Computed values

Compound; Symmetry; Case; observed; Theory; Remark; Result
Cd2SnPbGe2P2As2; P1; +1.6% biaxial strain in the (100) plane, other dimensions held; -; DFT-PBEsol; without LO-TO splitting; highest Γ-point phonon frequency 308 cm⁻¹
cubic MoBaO3; -; -2% uniaxial strain along [111]; -; DFT-HSE06; -; "N(E) within ~0.2 eV of E_F 0.316 states/eV per atom; E(ε) − E(0) 3.734 meV atom⁻¹; uniaxial stress (tension positive) -4.680 GPa"
ordered Ga0.5Al0.5Sb; R3m, No. 160; -; -; M05; -; theoretical lowest direct bandgap 1.532 eV
ZrMoZn4; F-43m; +0.5% biaxial strain in the (111) plane; -; DFT (LDA); -; atomic volume 14.4 Å³ per atom
PtSnHfSe6; P312, No. 149; -; -; BEEF-vdW; -; direction-averaged hole mass m_h (harmonic mean) 0.416 m_0
TiTaN2; Cmc21, No. 36; -; -; BEEF-vdW; -; formation enthalpy -1.20 eV atom⁻¹
Al5PBi2Sb2; R3m, No. 160; +1.6% biaxial strain in the (0001) plane; -; PET-OMat-S (machine-learned potential); without LO-TO splitting; highest Γ-point phonon frequency 403 cm⁻¹
CrPdFe3Ni; R3m; -; -; PET-OMat-S (machine-learned potential); -; "Hill-averaged shear modulus G_H 82.39 GPa; Young's modulus E in the Hill approximation 206.2 GPa; highest Γ-point phonon frequency of the simulation cell 387.2 cm⁻¹; E_mix (ref. CrPdNi4 and CrPdFe4, both F-43m) -6.468 meV atom⁻¹; VRH Poisson's ratio 0.251; longitudinal wave velocity of the polycrystalline aggregate 5.395 km/s"
orthorhombic LaInO3; Pnma; -; -; DFT-r2SCAN; -; formation enthalpy -2.80 eV atom⁻¹
Zn3Cu2Ta; P4/mmm, No. 123; -; -; vdW-DF2; -; minimum optical phonon frequency ω_min at the Γ point (imaginary modes negative) 72.40 cm⁻¹
AlHf4P; I422, No. 97; -; -; DFT-PBEsol; -; "in-plane ρ_0 × λ (⊥ c) 30.66 10⁻¹⁶ Ω m²; ρλ along the c-axis 16.66 10⁻¹⁶ Ω m²; VRH Poisson's ratio 0.232; longitudinal wave velocity of the polycrystalline aggregate 4.732 km/s; polycrystalline shear wave velocity 2.796 km/s; Debye temperature from elastic constants 349.7 K"
MnKTe2; I-4m2, No. 119; -; -; DFT-HSE06; -; "N(E) within ~0.2 eV of E_F 0.300 states/eV per atom; spin polarization P close to the Fermi level 100 %; maximum atom-resolved spin moment 4.266 Bohr magnetons"
BiCdSrNa; F-43m, No. 216; -; -; mBJ; -; theoretical E_g 0.21 eV
Hg3As2Br2; P-1, No. 2; -; -; HSE06+D3; -; highest Γ-point phonon frequency of the simulation cell 250.6 cm⁻¹
MnBa2TeO6; Fm-3m, No. 225; -0.75% biaxial strain in the (001) plane; -; DFT-r2SCAN; not the ground state; magnetic moment 0.50 Bohr magnetons per atom
Li4Hf2ZnIn5; I4/mmm; -; -; DFT-PBEsol; -; atomic volume 18.2 Å³ per atom
FeSi; Pm-3m, No. 221; -; -; DFT (LDA); -; atomic volume 9.9 Å³ per atom
VMo2Si6; C222, No. 21; -; -; DFT-r2SCAN; -; atomic volume 13.0 Å³ per atom
MgZn4S3Se2; R3m; on the lattice of CdZn4S3Se2; -; DFT-HSE06; -; theoretical lowest direct bandgap 2.617 eV
TaWMo2P4; Amm2; -; -; DFT-HSE06; -; N(E) within ~0.2 eV of E_F 0.266 states/eV per atom
BeZnSe2; I-42d, No. 122; -; -; DFT-r2SCAN; -; ε(0) 8.7
PdSc; Pm-3m, No. 221; -; volume 17.69 Å³/atom (diffraction); WC; -; atomic volume 17.4 Å³ per atom
ordered BeZnTe1.5Se0.5; C2, No. 5; -; -; DFT-PBEsol; -; "longitudinal wave velocity of the polycrystalline aggregate 4.351 km/s; polycrystalline shear wave velocity 2.469 km/s; Debye temperature from elastic constants 285.9 K"
In2Cu2Co; P3m1, No. 156; -; -; DFT-PBEsol; -; theoretical E_g 0.00 eV